Computed values

Task: estimate the GGA-PBEsol result for Cr on the Fe site (Cr(Fe)) (site 2 of 2) in Fe6PtPd [P4/mmm] (substituted fraction x = 1/24) (remark: doubtful).
Answer: a 5.187 Å, c-axis length 3.668 Å, ⟨d⟩ from the doped site to its 12 NNs 2.574 Å and ΔV_atom/V_atom -0.377 %

Q: What does GGA-PBEsol give for europium(II) sulfide (EuS) [Fm-3m]?
A: The a is 5.715 Å, the D_calc is 6.549 g/cm^3, the mean nearest-neighbor separation is 2.857 Å and the S–neighbour distance averaged over the 6 closest atoms is 2.857 Å.
Experimentally, it has a = 5.97 Å and a density of 5.75 g/cm³ (cubic, theoretical density).

Task: estimate the r²SCAN result for AgCuPO4 [P2_1/c].
Answer: a 7.790 Å, cell length b 5.580 Å and c-axis length 7.603 Å

Q: What does GGA-PBE give for a (0001) film of AuAg3 (about 10 Å thick)?
A: The a is 5.858 Å, the mean nearest-neighbor separation is 2.919 Å and the vertical height h between the lowest and highest atoms is 7.174 Å.

Task: estimate the r²SCAN result for Sb substituting for Pb in cotunnite (PbCl2) [Pnma] (12.5% Sb).
Answer: a 7.753 Å, cell length b 4.615 Å, c-axis length 9.191 Å, ⟨d⟩ from the doped site to its 7 NNs 3.141 Å and ΔV_atom/V_atom 2.992 %

Q: What does GGA-PBEsol give for CdHgSSe [R3m]?
A: The a is 4.237 Å and the c-axis length is 20.72 Å.

Q: What does GGA-PBEsol give for BaMn2P2 [I4/mmm]?
A: The a is 3.750 Å and the c-axis length is 12.61 Å.

Q: What does r²SCAN give for HfZr3Ti2N6 [Amm2]?
A: The a is 4.485 Å, the cell length b is 4.484 Å and the c-axis length is 13.45 Å.

Task: estimate the rev-vdW-DF2 result for Cr on the Ni site (Cr(Ni)) in nickel ditelluride (NiTe2) [C2/m] (biaxial ε_∥ = -0.75% on (10-10), doping level 1/8).
Answer: a 6.874 Å, cell length b 3.808 Å, c-axis length 5.083 Å, ⟨d⟩ from the doped site to its 6 NNs 2.652 Å and ΔV_atom/V_atom 0.931 %

Q: What does GGA-PBEsol give for lithium iron arsenide (LiFeAs) [P4/nmm]?
A: The a is 3.731 Å and the c-axis length is 6.063 Å.
Experimentally, it has a = 3.791, c = 6.364 Å (tetragonal, 215 K).

Task: estimate the GGA-PBE result for Hf3ZrO8 [P-4m2].
Answer: a 3.597 Å and c-axis length 10.48 Å

Q: What does GGA-PBEsol give for Cd on the Al site (Cd(Al)) in RuCuAl4 [I422] (doped with 6.25% cadmium)?
A: The a is 5.977 Å, the c-axis length is 5.155 Å, the ⟨d⟩ from the doped site to its 15 NNs is 3.018 Å and the ΔV_atom/V_atom is 1.897 %.

Q: What does r²SCAN give for delta-tungsten mononitride?
A: The a is 2.860 Å and the c-axis length is 2.894 Å.
Measurements on it find a = 2.893, c = 2.826 Å (simple hexagonal, 298 K).

Task: estimate the GGA-PBEsol result for 6H-zinc sulphide.
Answer: a 3.785 Å, c-axis length 18.57 Å, D_calc 4.214 g/cm^3, mean nearest-neighbor separation 2.318 Å and shortest interatomic contact 2.318 Å
As measured, it has a = 3.82, c = 18.71 Å (6H) and a density of 4.099 g/cm³ (6H).

Task: estimate the GGA-PBE result for B2 MnZn.
Answer: a 3.020 Å
In the lab, it shows a = 3.07 Å (diffraction).

Q: What does GGA-PBE give for TaNbAsP [Pc]?
A: The a is 4.826 Å, the cell length b is 4.817 Å, the c-axis length is 6.261 Å, the D_calc is 9.386 g/cm^3, the mean nearest-neighbor separation is 2.564 Å and the interaxial angle β in the conventional cell is 112.6 deg.

Task: estimate the GGA-PBEsol result for HfTiN2 [C2/m].
Answer: a 5.347 Å, cell length b 9.285 Å, c-axis length 5.347 Å, D_calc 10.12 g/cm^3, mean nearest-neighbor separation 2.156 Å and interaxial angle β in the conventional cell 109.4 deg

Q: What does rVV10 give for SbNbS4 [P-6m2]?
A: The a is 3.502 Å and the c-axis length is 12.32 Å.

Task: estimate the GGA-PBE result for Se on the Cl site (Se(Cl)) (site 3 of 4) in NaAgCl2 [P2/m] (substituted fraction x = 1/12).
Answer: a 7.043 Å, cell length b 3.922 Å, c-axis length 9.914 Å, ⟨d⟩ from the doped site to its 6 NNs 2.765 Å and ΔV_atom/V_atom 1.196 %

Task: estimate the GGA-PBE result for Li on the Cu site (Li(Cu)) in CaCu2O3 [Pmmn] (substituted fraction x = 1/8).
Answer: a 4.144 Å, cell length b 10.13 Å, c-axis length 3.634 Å, ⟨d⟩ from the doped site to its 4 NNs 2.083 Å and ΔV_atom/V_atom -0.963 %

Q: What does r²SCAN give for Lu2Pd2Pb [P4/mbm]?
A: The a is 7.716 Å and the c-axis length is 3.595 Å.
As measured, it has a = 7.693, c = 3.56 Å (diffraction).

Task: estimate the GGA-PBE result for KAuC2N2 [R-3].
Answer: a 7.562 Å and c-axis length 26.30 Å
As measured, it has a = 7.28, c = 26.36 Å.

Task: estimate the GGA-PBE result for Sb on the Si site (Sb(Si)) (site 3 of 5) in PbSi5C6 [P3m1] (substituted fraction x = 1/15).
Answer: a 3.222 Å, c-axis length 15.99 Å, ⟨d⟩ from the doped site to its 4 NNs 2.137 Å and ΔV_atom/V_atom 2.472 %

Task: estimate the LDA result for vanadium on the Ti site in Pb2NbTiO6 [P4/mmm] (substituted fraction x = 1/4).
Answer: a 3.948 Å, c-axis length 7.864 Å, ⟨d⟩ from the doped site to its 6 NNs 1.965 Å and ΔV_atom/V_atom -0.415 %

Task: estimate the r2SCAN+rVV10 result for As substituting for S in PdSeS [P21/c] (1 in 8).
Answer: a 5.708 Å, cell length b 5.785 Å, c-axis length 7.169 Å, ⟨d⟩ from the doped site to its 3 NNs 2.391 Å and ΔV_atom/V_atom -3.988 %

Q: What does GGA-PBE give for Ti substituting for Hf (8-fold site) in Hf5Si3N [P63/mcm] (1 in 20)?
A: The a is 7.809 Å, the c-axis length is 5.521 Å, the ⟨d⟩ from the doped site to its 8 NNs is 2.697 Å and the ΔV_atom/V_atom is -0.863 %.

Q: What does GGA-PBE give for Na4Br3Cl [Pm-3m]?
A: The a is 5.966 Å.

Task: estimate the GGA-PBE result for tantalum metal (Ta) [Im-3m].
Answer: a 3.320 Å, D_calc 16.42 g/cm^3, mean nearest-neighbor separation 2.875 Å and shortest interatomic contact 2.875 Å
As measured, Ta (Im-3m) has a = 3.303 Å (body-centered cubic, 293 K) and a density of 16.65 g/cm³ (bcc).

Task: estimate the r²SCAN result for Pt2GeSi [Pm].
Answer: a 8.320 Å, cell length b 3.645 Å, c-axis length 8.331 Å and interaxial angle β in the conventional cell 93.22 deg

Q: What does GGA-PBE give for NbTaC2 [P4/mmm]?
A: The a is 3.170 Å, the c-axis length is 4.464 Å, the D_calc is 11.03 g/cm^3, the mean nearest-neighbor separation is 2.232 Å and the shortest interatomic contact is 2.232 Å.

Task: estimate the GGA-PBEsol result for Mn on the Re site (Mn(Re)) in FeSi-type rhenium monosilicide (substituted fraction x = 1/16).
Answer: a 4.750 Å, ⟨d⟩ from the doped site to its 13 NNs 2.681 Å and ΔV_atom/V_atom -0.825 %

Task: estimate the r²SCAN result for Ga on the Al site (Ga(Al)) (site 3 of 4) in TiMoAl4 [Amm2] (substituted fraction x = 1/24).
Answer: a 3.961 Å, cell length b 3.848 Å, c-axis length 12.03 Å, ⟨d⟩ from the doped site to its 12 NNs 2.809 Å and ΔV_atom/V_atom -0.021 %